According to DFT-PBE, copper deposited on the (100) surface of palladium at 300 K and 0.02 monolayers per second has a descent barrier of 0.503 eV.
According to r²SCAN+rVV10, the (001) surface of Ba2AuO2I (C2/m) has a surface energy of 0.30 J/m2.
At the DFT (r2SCAN) level, the Pd-Pt-Ga compound Pd<sub>2</sub>Pt<sub>3</sub>Ga (C2/m, No. 12) shows a volume of 14.9 Å³/atom.
At the optB88-vdW level, aluminum telluride (AlTe<sub>2</sub>) (C2/m, No. 12) shows an energy of formation of -0.29 eV/atom.
According to VASP (LDA), Tl displaced from its lattice site in GaP at −1% strain has a least electron energy that displaces of 783 keV, an energy of the Frenkel pair of 6.43 eV, a barrier against return of 0.165 eV and a pair's relaxation volume of -4.01 Å³.
At the hybrid DFT (HSE06) level, ErLuCl6 (Amm2) (remark: 4f levels left out) shows a calculated least direct gap of 5.10 eV.
At the r²SCAN+rVV10 level, the (111) surface of lithium platinum arsenide (Li<sub>2</sub>PtAs) (F-43m, No. 216) shows a surface energy of 0.65 J/m2.
At the DFT (r2SCAN) level, cobalt nickel boride (CoNi<sub>3</sub>B<sub>4</sub>) (Amm2, No. 38) shows an energy of formation of -0.25 eV/atom.
According to VASP (PBE), the C dopant in GaN has a level above the valence edge of 0.4524 eV, a log10 of the hole capture coefficient of -5.49 cm³/s, a DLTS peak temperature of 198 K and a radiative electron capture coefficient of 1.56 10⁻¹³ cm³/s.
According to DFT (r2SCAN), mercury thorium nitride (HgTh<sub>2</sub>N<sub>2</sub>) (I4/mmm, No. 139) has a density of 10.59 g/cm³, an energy above competing phases of -34 meV/atom, a cohesive energy of 5.90 eV/atom and a states at Fermi level of 0.32 per eV per atom.
According to r²SCAN+rVV10, the (001) surface of CoSbS (P21/c) (no spin) has a surface energy of 0.94 J/m2.
According to DFT-PBE, B2 YRh (Pm-3m, No. 221) has a volume of 20.2 Å³/atom. In experiments on it, the volume is 19.77 Å³/atom (diffraction).